Computed values

n = 3 Ruddlesden–Popper O10Sr4Ti3, external pressure of 9 GPa
functional: WC
calculated Eg: 1.84 eV
expt.: O10Sr4Ti3 (I4/mmm): band gap 3.39 eV (film, 49.3 nm, in the basal plane, ellipsometry and reflectivity)

hexagonal GaLaZn (P6_3/mmc)
functional: OFR2
D(E) averaged from about 0.2 eV below to about 0.2 eV above EF: 0.621 states/eV per atom

tetragonal Ba2O5Y2 (P4/mmm)
functional: TM
conduction-band effective mass: 0.72 m₀

orthorhombic CHf2Mg (Cmcm)
functional: r2SCAN
theoretical density: 9.320 g/cm³
mean distance to the closest neighbouring atom: 2.379 Å
a-axis lattice constant: 3.265 Å
lattice constant b: 18.62 Å
c: 4.612 Å
⟨d⟩ from the Mg site to its 2 NNs: 2.796 Å

Cd7HgS6Se2 (P3m1)
functional: SevenNet-0 (machine-learned potential)
enthalpy of formation: -0.58 eV per atom

L10 CoPt (P4/mmm), +4.5% biaxial strain in the (001) plane, other dimensions held
functional: PBEsol+SOC
D(E) averaged from about 0.2 eV below to about 0.2 eV above EF: 1.380 states/eV per atom
highest spin magnetic moment among all atomic sites: 1.945 μ_B
largest magnitude of the atomic orbital moment μL: 0.109 μ_B
expt.: CoPt (P4/mmm): ordered moment 1.7 μB (for Co, on a powder)

Pd3Cu3Sn2 (Pmmm), on the lattice of Ni3Cu3Sn2
functional: r2SCAN
compression modulus: 284 GPa

tetragonal ordered Si0.5Ge0.5O2 (I-4)
functional: vdW-DF-cx
elastic stiffness constant C33: 66.97 GPa
elastic stiffness constant C44: 25.24 GPa
ν (Hill average): 0.257
longitudinal sound speed in the polycrystalline material: 4.507 km s⁻¹
transverse sound velocity vt of the polycrystalline aggregate: 2.578 km s⁻¹
elastic Debye temperature θD: 351.9 K

LiLuRhSb (F-43m)
functional: r2SCAN
elastic stiffness constant C44: 75.16 GPa
ν (Hill average): 0.280
longitudinal sound speed in the polycrystalline material: 4.385 km s⁻¹
transverse sound velocity vt of the polycrystalline aggregate: 2.425 km s⁻¹
elastic Debye temperature θD: 310.4 K

trigonal Al4As5In2Sb (P3m1), +1% biaxial (0001) strain at constant perpendicular cell length
functional: PBEsol
directionally averaged hole effective mass (harmonic mean): 0.182 m₀
E(ε) − E(0): 2.327 meV/atom
average in-plane normal stress (+ tensile, − compressive): 1.448 GPa

Sc4In3N7 (I4/mmm), at 12 GPa
functional: r2SCAN
directionally averaged hole effective mass (harmonic mean): 0.492 m₀
median optical transition energy: 5.874 eV

monoclinic Mo3S4TaTe4 (Pm)
functional: rev-vdW-DF2
enthalpy of formation: -0.64 eV per atom

tetragonal GeZr2 (P4/nmm)
functional: WC
remark: doubtful: it includes the strain energy of another functional's geometry
enthalpy of formation: -0.73 eV per atom

trigonal La2LuO9Y3 (P3m1)
functional: PBEsol
enthalpy of formation: -3.56 eV per atom

monoclinic Ag3F7Hf (Cm), uniaxial strain ∥ [100]: +2.4%
functional: r2SCAN
E(ε) − E(0): 0.865 meV/atom
σ_uniaxial (tensile > 0): 0.833 GPa

trigonal As4GeSTe6 (P-3m1), (0001)-plane biaxial strain: +1.5%
functional: SCAN+rVV10
calculated smallest direct gap: 0.395 eV

tetragonal Ga2Ni (P4/mmm)
functional: PBEsol
wavenumber of the lowest-lying optical phonon at the Brillouin zone centre (negative if imaginary): 110.6 1/cm

tetragonal ordered FeIn0.2Al0.8 (P4/mmm)
functional: SevenNet-l3i5 (machine-learned potential)
remark: without LO-TO splitting
highest optical phonon frequency at Γ: 338 1/cm

tetragonal tantalum arsenide (I4_1md), uniaxial strain ∥ [100]: +1%
functional: r2SCAN
c: 11.71 Å
theoretical density: 12.21 g/cm³
mean distance to the closest neighbouring atom: 2.612 Å
shortest bond length from As to its first coordination sphere: 2.608 Å
longest As–neighbour distance in the first coordination sphere: 2.623 Å
average transverse strain: -0.380 %
expt.: unstrained TaAs (I41md): a = 3.431, c = 11.625 Å

CoPd3 (R-3m), at 10 GPa
functional: PBEsol
a-axis lattice constant: 2.659 Å
c: 25.68 Å
theoretical density: 11.98 g/cm³
mean distance to the closest neighbouring atom: 2.565 Å
shortest bond length from Co to its first coordination sphere: 2.534 Å
longest Co–neighbour distance in the first coordination sphere: 2.659 Å

CuC2N3 (Cmcm)
functional: MACE-MPA-0+D3(BJ) (machine-learned potential)
remark: doubtful: it relaxed to a cell whose proportions differ from the given one's by over 8%
enthalpy of formation: 0.27 eV per atom

tetragonal LiNb2O12Sr4Ta (I4/mmm)
functional: PBEsol
mean atomic volume: 12.8 Å³ per atom

Cs2NaSbO4 (I-4)
functional: PBEsol
enthalpy of formation: -1.62 eV per atom

Fe3Pd2Ni (C2/m), at 9 GPa
functional: HSE12s
net spin moment: 1.89 μB per atom